DFT results

A (11-20)-oriented surface of ordered Na0.75Li0.25S [No. 187] (thickness t = 6.5 Å) was studied in HSE06@PBE, where its ionisation energy equals 4.84 eV.
A sheet of WSSe [P3m1] (1 layer) was studied in GGA-PBE (remark: doubtful), where its ionisation energy equals 5.77 eV.
A (100)-oriented surface of ZrSiO4 (zirconium orthosilicate) [No. 119] (thickness t = 7.5 Å) was studied in GGA-PBE, where its ionisation energy equals 5.80 eV.
Within PBE+D3(BJ), a sheet of BiSb3Te6 [Pm] (1 layer) is found to have an ionisation energy of 5.00 eV.
A (0001)-oriented surface of alpha-gallia (thickness t = 11.2 Å) was studied in PBE+D4, where its ionisation energy equals 6.87 eV.
Within PBE+D3, a sheet of rhombohedral Sb2Se3 [R-3m] (1 layer) is found to have an ionisation energy of 5.38 eV. As measured, Sb2Se3 (orthorhombic, Pbnm setting, Pnma) has an ionisation energy of 5.13 eV ((100) face, XPS valence band edge and secondary electron cut-off).
Within PBE+D3(BJ), a (001)-oriented surface of ordered Mg0.6Zn0.4O [No. 71] (thickness t = 15.0 Å) is found to have an ionisation energy of 4.26 eV.
The (11-20) surface of MgCdZnO3 [P3m1] (9.4 Å film) was studied in HSE06@PBE, where its ionisation energy equals 6.40 eV.
A (11-20)-oriented surface of AlScYN3 [No. 156] (thickness t = 9.5 Å) was studied in GGA-PBE, where its ionisation energy equals 2.91 eV.
A (100)-oriented surface of LiBGeO4 [No. 82] (thickness t = 9.0 Å) was studied in HSE, where its ionisation energy equals 8.42 eV.
A (0001)-oriented surface of β-silicon nitride [No. 176] (thickness t = 7.3 Å) was studied in SCAN, where its ionisation energy equals 6.04 eV.
Within GGA-PBEsol, the (010) surface of HfZrO4 [Pmmn] (5.4 Å film) is found to have an ionisation energy of 4.73 eV.
Within GGA-PBEsol, the (010) surface of GaAlSb2 [Pmc21] (22.5 Å film) is found to have an ionisation energy of 4.60 eV.
Within DFT-LDA, a 2D sheet of 1T-hafnium disulphide [No. 164] (number of layers: 1) is found to have an ionisation energy of 6.52 eV.
A (110)-oriented surface of GaP (gallium(III) phosphide) (thickness t = 5.8 Å) was studied in rSCAN, where its ionisation energy equals 5.74 eV. In experiments on the (110) surface of GaP (F-43m), the ionisation energy is 6.01 eV ((110) face).
Within r²SCAN, a (11-20)-oriented surface of Cd2BaCTe [No. 156] (thickness t = 4.4 Å) is found to have an ionisation energy of 3.42 eV.
A (11-20)-oriented surface of CdGeN2 (cadmium germanium nitride) [No. 156] (thickness t = 8.2 Å) was studied in GGA-PBEsol, where its ionisation energy equals 5.05 eV.
Within rSCAN, a (11-20)-oriented surface of GeSiCSn [No. 160] (thickness t = 7.5 Å) is found to have an ionisation energy of 4.73 eV.
A (11-20)-oriented surface of InKS2 [No. 166] (thickness t = 5.8 Å) was studied in HSE06@PBE, where its ionisation energy equals 5.30 eV.
A 2D sheet of MoSSe (biaxially strained in-plane by +1%) was studied in r²SCAN (remark: doubtful), where its ionisation energy equals 5.49 eV.
Within HSE06@PBE, a (010)-oriented surface of Al2GaN3 [No. 44] (thickness t = 9.4 Å) is found to have an ionisation energy of 6.60 eV.
Within rev-vdW-DF2, a 2D sheet of SnSSe [No. 8] (2 layers thick) (remark: doubtful) is found to have an ionisation energy of 6.31 eV.
Within GGA-PBE, the (100) surface of Al2NP [P-4m2] (16.0 Å film) is found to have an ionisation energy of 4.85 eV.
Within DFT-LDA, the (010) surface of Pb2TiSnO6 [Amm2] (4.0 Å film) is found to have an ionisation energy of 5.50 eV.